First-principles data

Compound	Symmetry	Case	Method	Result	measured
IrBr3	-	nanosheet	HSEsol	ionization energy 6.68 eV	-
LaAlO3	P3m1	-	HSE06	calculated minimum direct energy gap 4.234 eV	LaAlO3 (R-3c): band gap 5.6 eV (single crystal, optical measurement)
Ca2FeTeO6	Fm-3m	at the lattice parameters of Sr2FeTeO6	PBEsol	net spin moment 0.41 μB/atom	-
PtNiSi2	Pm	+1.5% shear strain between [100] and [010]	PBEsol	nearest-neighbor distance averaged over all atoms 2.358 Å; shortest Ni–neighbor distance in the first coordination shell 2.315 Å; maximum first-shell bond length around nickel 3.031 Å	-
AgCuAl	P3m1	at a pressure of 3 GPa	LDA (VWN)	mean density of states in a window of roughly ±0.2 eV centred on E_F 0.303 states/eV per atom; Fermi velocity averaged over the Fermi surface 9.299 10⁵ m/s	-
HfSiO4	I-4m2	(001) biaxial strain, ε = +0.75%	GW (G0W0 from PBE)	calculated minimum direct energy gap 6.279 eV	-
4H-PbI2	-	-	LDA	softest optical mode frequency at q = 0 (negative if unstable) 16.55 cm-1	-
ordered Mg0.25Zn0.75O	P3m1	-1% uniaxial strain parallel to [0001]	PBE	volume 12.3 Å3/atom	-
PbAl2ZrO6	P4/mmm	at a pressure of 4 GPa	PBEsol	unit-cell parameter a 3.672 Å; cell parameter along the c axis 7.416 Å; theoretical density 7.446 g/cm^3; nearest-neighbor distance averaged over all atoms 1.978 Å; shortest Pb–neighbor distance in the first coordination shell 2.596 Å; maximum first-shell bond length around lead 2.804 Å	-
SrCaW2O6	P4/mmm	-	PBEsol	unit-cell parameter a 3.951 Å; cell parameter along the c axis 7.900 Å; theoretical density 7.964 g/cm^3; nearest-neighbor distance averaged over all atoms 2.134 Å	-
ordered Ta0.5Nb0.5Co2	P-3m1	(0001) biaxial strain, ε = -2%	PBE	strain perpendicular to the (0001) plane 1.583 %	-
ordered Ti2In0.5Al0.5C	P-6m2	(0001) biaxial strain, ε = +1.5%	PET-OMAD-S (machine-learned potential)	elastic strain energy 5.970 meV atom⁻¹; mean in-plane stress (negative in compression) 4.415 GPa	-
YNbO4	P2/c	(010) biaxial strain, ε = +1%	SevenNet-l3i5 (machine-learned potential)	volume 12.8 Å3/atom	unstrained YNbO4 (C2/c): volume 12.22 Å³/atom (diffraction)
YB2	P6/mmm	on the lattice of ScB2	PBEsol	mean density of states in a window of roughly ±0.2 eV centred on E_F 0.412 states/eV per atom; Fermi velocity averaged over the Fermi surface 5.373 10⁵ m/s; Hill-averaged shear modulus G_H 218.8 GPa; Hill Young's modulus E_H 526.8 GPa; elastic stiffness constant C11 524.6 GPa; elastic stiffness constant C12 129.5 GPa	-
AlGa2N3	P-3m1	-	PET-OMat-S+D3(BJ) (machine-learned potential)	softest optical mode frequency at q = 0 (negative if unstable) 139.0 cm-1	-
CuSn2ZnO4	P4mm	at 8 GPa	rVV10	mean density of states in a window of roughly ±0.2 eV centred on E_F 0.227 states/eV per atom	-